Simulation summary

PBE predicts that Ge3Si5 (space group P3m1) has a calculated minimum direct energy gap of 0.672 eV.

PBEsol0 gives rhombohedral InScO3 (space group #155) (under biaxial strain of -1.5% in the (0001) plane) a calculated electronic band gap of 5.15 eV.

r2SCAN predicts that VO2 (space group I4/mmm) (-1% biaxial strain in the (100) plane) has a total magnetic moment per atom of 0.33 μB/atom.

MACE-MPA-0 (machine-learned potential) predicts that infinite-layer SrFeO2 (space group P4/mmm) has an average volume per atom of 14.5 A^3/atom. Experiment gives SrFeO2 (P4/mmm) a volume of 13.84 Å³/atom (diffraction).

PBEsol gives Fe3Au (space group Pm-3m) an enthalpy of formation of 0.15 eV per atom.

PBEsol predicts that hexagonal Li2NF (space group #187) (pressurized to 10 GPa) has an average volume per atom of 7.8 A^3/atom.

PBE predicts that monoclinic HfGeSi2O8 (space group #3) has a calculated minimum direct energy gap of 3.425 eV.

optB88-vdW gives rhombohedral Sn3SiO8 (space group #148) (under biaxial strain of -0.5% in the (0001) plane) an electron band mass of 0.13 m_e.

r2SCAN gives HfZr2TaSi4 (space group Pmmm) (remark: doubtful: it includes the strain energy of another functional's geometry) an enthalpy of formation of -0.43 eV per atom.

PBE predicts that trigonal AlGa3In2Sb6 (space group #156) (strained +1.5% in shear between [1-100] and [11-20]) has an average nearest-neighbour interatomic distance of 2.718 angstrom, a shortest center-to-vertex distance in the Ga coordination polyhedron of 2.686 angstrom and a maximum first-shell bond length around gallium of 2.743 angstrom.

PBEsol gives monoclinic AlIn2Cu3O6 (space group #12) (under biaxial strain of +2% in the (001) plane) an electron band mass of 0.49 m_e.

MACE-MPA-0 (machine-learned potential) gives orthorhombic ZnHg2MgO4 (space group #47) an average volume per atom of 13.0 A^3/atom.

PBE gives tetragonal TiCdO2S (space group #123) a crystallographic density D_x of 4.967 g/cc, an average nearest-neighbour interatomic distance of 2.197 angstrom, a unit-cell parameter a of 3.799 angstrom, a cell length c of 5.196 angstrom and an avg. NN distance at the Cd site (4 neighbors) of 2.686 angstrom.

PBE predicts that orthorhombic lithium metagermanate (space group #36) (remark: doubtful: it includes the strain energy of another functional's geometry) has an enthalpy of formation of -1.93 eV per atom.

revTPSS gives cubic copper(II) chromite a total magnetic moment per atom of 0.71 μB/atom. As measured, CuCr2O4 (spinel) has a saturation moment per atom of 0.071 μB.

MACE-MPA-0 (machine-learned potential) gives cubic Sc4ZnCdO8 (space group #216) an enthalpy of formation of -3.01 eV per atom.